How well do first-principles methods describe KCuNpS3 (Cmcm)?

### Volume
| source | value | notes |
|---|---|---|
| expt. | 23.42 Å³/atom | 296 K, diffraction |
| DFT-HSE06 | 24.07 Å³/atom | calculated |
| DFT-r2SCAN | 23.8 Å³/atom | calculated |